Er2CuGe4O12 (P-1): calculated and measured properties

Volume
- calculated, r2SCAN: 12.99 Å³/atom
- calculated, PBE: 13.53 Å³/atom
- calculated, r2SCAN+U: 12.99 Å³/atom
- lab: 13.07 Å³/atom (diffraction)